monoclinic TaCl3 in C2/m by r²SCAN+D4 → Ta spin moment 0.00 Bohr magnetons
α-Fe2O3 by r²SCAN+rVV10 (remark: in its own antiferromagnetic order) → net spin moment 0.0 Bohr magnetons per atom; vs measured: saturation moment per atom = 0.002 μB (α (hematite), in a saturating field, along perpendicular to [111], weak ferromagnetic moment of canted antiferromagnet)
cubic ThO2 by r²SCAN, corrected for spin-orbit coupling → calculated electronic band gap 4.9 eV; vs measured: band gap = 6.0 eV (fluorite)
rock-salt LiCl in Fm-3m, on the r2SCAN structure by RPA → bulk modulus B0 37 GPa; vs measured: bulk modulus = 29.8 GPa (rocksalt, 293 K)
rock-salt LaSb in Fm-3m by MS2 → lattice constant a 6.496 Å; vs measured: a = 6.501 Å (diffraction)
LaCuOTe in P4/nmm, on the r2SCAN structure by an optimally tuned hybrid with spin-orbit coupling → calculated Eg^dir 2.30 eV; vs measured: band gap = 2.31 eV (298 K, bulk sample)
rock-salt CaSe in Fm-3m by B3LYP → elastic constant C33 100 GPa, elastic constant C44 29.6 GPa, elastic constant C66 29.6 GPa
phenacite-type Li2WO4 by r²SCAN → cohesive energy (Ec) 5.63 eV/atom
B2 TiNi in Pm-3m by MS2 → lattice constant a 2.987 Å; vs measured: a = 3.013 Å (CsCl type (B2))
tetragonal InPS4 in I-4 by BEEF-vdW → calculated electronic band gap 2.4 eV; vs measured: band gap = 3.44 eV
trigonal Ca3Ga3TaSi2O14 in P321 by HSE06+D3 → static dielectric constant ε0 24; vs measured: static permittivity = 24.6 (langasite type, single crystal, along c, 290 K)
tetragonal Pb4Ga4GeS12 in P-42_1c by PBE → lattice constant a 12.948 Å, c-axis lattice parameter 6.281 Å; vs measured: a = 12.673, c = 6.128 Å
cubic K2Cd(CN)4 in Fd-3m by vdW-DF2 → isotropic shear modulus 2.39 GPa, E (polycrystalline average) 6.87 GPa, Poisson coefficient ν in the isotropic approximation 0.434, elastic constant C11 21.7 GPa, elastic constant C12 15.2 GPa, elastic constant C13 15.2 GPa
orthorhombic BiSeI in Pnma by optB88-vdW → E_f -0.4 eV/atom; vs measured: formation enthalpy = -103 kJ/mol (at 298 K, by electromotive force measurements)
rhombohedral ReCl3 in R-3m by BEEF-vdW, with its ensemble's spread → E_f -0.8 eV/atom; vs measured: formation enthalpy = -264 kJ/mol (298 K)
hexagonal BaV6O11 in P6_3/mmc by revPBE → net spin moment 0.6 Bohr magnetons per atom